DFT-HSE06 run on orthorhombic TiLaNO2 (space group Pmma), at 15 GPa finished: computed Eg = 1.72 eV
DFT (LDA) run on tetragonal Pb2KRbCl6 (space group P4/mmm) finished: formation enthalpy = -1.55 eV atom⁻¹
optB88-vdW run on NiAuSn8 (space group C222), +2% biaxial strain in the (001) plane finished: mean density of states in a window of roughly ±0.2 eV centred on EF = 0.430 states/eV per atom
DFT-PBE run on monoclinic lithium zirconate (space group C2/c) (remark: doubtful) finished: hole effective mass (harmonic mean over directions) = 1.492 m_e
DFT-HSE06 run on tetragonal scandium tantalate (space group P-4m2), at 4.5 GPa finished: computed smallest valence-to-conduction band gap at the same k-point = 4.466 eV
PBE+D3(BJ) run on InTe (space group C2/m), -4.5% biaxial strain in the (001) plane, other dimensions held finished: mean distance to the closest neighbouring atom = 2.802 Å, shortest Te–X distance (X in the first shell) = 2.853 Å, maximum first-shell Te–neighbour separation r_max = 2.859 Å
LAK run on rhombohedral Co9LaMg2 (space group R-3m) (remark: doubtful) finished: spin polarization around the Fermi energy = -61.23 %, maximum local spin moment = 1.827 μ_B
DFT-PBEsol run on orthorhombic Ti2PbSrO6 (space group Pmm2), +2.4% biaxial strain in the (100) plane finished: a-axis length = 3.833 Å, cell length b = 7.984 Å, lattice parameter c = 4.091 Å, density = 6.452 g/cc, mean distance to the closest neighbouring atom = 2.019 Å, shortest Pb–X distance (X in the first shell) = 2.470 Å
PET-MAD-S 1.6 (machine-learned potential) run on cubic Hf2Pd (space group Fm-3m) (remark: without LO-TO splitting) finished: maximum zone-center phonon frequency (no LO-TO splitting) = 165 cm^-1
PET-OMAD-S+D3(BJ) (machine-learned potential) run on InGaSb2 (space group F-43m) finished: longitudinal wave speed cL in a polycrystal = 3.708 km/s, transverse wave speed cT in a polycrystalline solid = 1.990 km/s, elastic Debye temperature θD = 212.0 K
WC run on trigonal AlSc5N6 (space group P31m) finished: CBM effective mass = 0.45 m_e
MACE-MPA-0 (machine-learned potential) run on tetragonal ZrRuSr2O6 (space group I4/m) finished: minimum optical phonon frequency ω_min at the Γ point (imaginary modes negative) = -44.42 cm^-1
SevenNet-l3i5+D3(BJ) (machine-learned potential) run on orthorhombic HfBaGe2O7 (space group Imma) finished: minimum optical phonon frequency ω_min at the Γ point (imaginary modes negative) = -120.0 cm^-1
PBE+D3(BJ) run on tetragonal AlIn2As3 (space group I-4m2) finished: atomic volume = 26.7 Å3/atom
DFT-PBE run on HfZrPdAl (space group F-43m) finished: formation enthalpy = -0.19 eV atom⁻¹
DFT-PBE run on rhombohedral ZrSi5N8 (space group R-3m) finished: minimum optical phonon frequency ω_min at the Γ point (imaginary modes negative) = 96.57 cm^-1, mean clamped-ion dielectric constant = 6.492
PET-OMAD-S (machine-learned potential) run on InPO4 (space group Pnma) finished: atomic volume = 12.5 Å3/atom; vs experiment: InPO4 (Cmcm): volume 11.75 Å³/atom (diffraction)
DFT-r2SCAN run on Au3Cu (space group Pm-3m), +2% uniaxial strain along [001] finished: density = 16.76 g/cc, mean distance to the closest neighbouring atom = 2.814 Å, shortest Cu–X distance (X in the first shell) = 2.814 Å, maximum first-shell Cu–neighbour separation r_max = 2.855 Å, ⟨ε⊥⟩ = -0.832 %
DFT-PBEsol run on tetragonal Ti2YLaO6 (space group P4/mmm), at 1.5 GPa finished: atomic volume = 11.6 Å3/atom
rVV10 run on trigonal hafnium carbide (space group P3m1) finished: computed Eg = 0.00 eV
DFT-r2SCAN run on hexagonal BiWBr (space group P-6m2) finished: mean density of states in a window of roughly ±0.2 eV centred on EF = 0.715 states/eV per atom
DFT-HSE06 run on tetragonal ZnMg2O3 (space group I4/mmm), +1.5% biaxial strain in the (001) plane, other dimensions held finished: computed smallest valence-to-conduction band gap at the same k-point = 4.877 eV
DFT-PBEsol run on tetragonal thallium tetrafluoroaluminate (space group P4/mmm), -1.5% uniaxial strain along [001] (remark: without LO-TO splitting) finished: maximum zone-center phonon frequency (no LO-TO splitting) = 639 cm^-1
DFT-PBE run on hexagonal VTa2N3 (space group P-6) (remark: doubtful) finished: mean density of states in a window of roughly ±0.2 eV centred on EF = 0.199 states/eV per atom
DFT-PBEsol run on Ge3Si3N8 (space group R3) finished: Voigt–Reuss–Hill shear modulus = 121.1 GPa, E_Hill = 308.8 GPa, elastic constant C11 = 423.5 GPa, elastic constant C12 = 144.8 GPa, elastic constant C13 = 114.3 GPa
DFT-PBE run on tetragonal iron (space group I4/mmm), -1% biaxial strain in the (001) plane finished: atomic volume = 10.6 Å3/atom; vs experiment: unstrained Fe (Im-3m): volume 11.64 Å³/atom (10 K, diffraction)
MS2 run on tungsten ditelluride, 2D slab, +1% uniaxial strain in its plane, at right angles to a shortest lattice vector finished: mean density of states in a window of roughly ±0.2 eV centred on EF = 0.167 states/eV per atom
PBE+D3(BJ) run on tetragonal Zn3HgS4 (space group P-4m2) finished: atomic volume = 21.3 Å3/atom
DFT-r2SCAN run on monoclinic GaMn3 (space group P21/m), +1% biaxial strain in the (010) plane (remark: doubtful: the run may have ended in a false, metastable or unconverged electronic or spin state) finished: mean density of states in a window of roughly ±0.2 eV centred on EF = 0.751 states/eV per atom, maximum local spin moment = 3.397 μ_B; vs experiment: unstrained GaMn3 (D0_22, I4/mmm): ordered moment 3.29 μB (for Mn, 2b site, total magnitude, tilted 21 deg from c-axis, neutron diffraction)
optB88-vdW run on Y4AlN5 (space group R-3m) (remark: doubtful: it includes the strain energy of another functional's geometry) finished: formation enthalpy = -1.97 eV atom⁻¹
LDA+SOC run on bct tin (space group I4/mmm) finished: mean density of states in a window of roughly ±0.2 eV centred on EF = 0.534 states/eV per atom, mean Fermi velocity ⟨vF⟩ = 14.95 10⁵ m/s, Voigt–Reuss–Hill shear modulus = 12.51 GPa, E_Hill = 35.02 GPa, elastic constant C11 = 63.17 GPa, elastic constant C12 = 51.55 GPa; vs experiment: Sn (I41/amd): Young's modulus 44.3 GPa (tensile); Sn (tetragonal, I41/amd): shear modulus 20.38 GPa (polycrystal)
r²SCAN+SOC run on rhombohedral PbMgSSe (space group R3m) finished: hole effective mass (harmonic mean over directions) = 0.297 m_e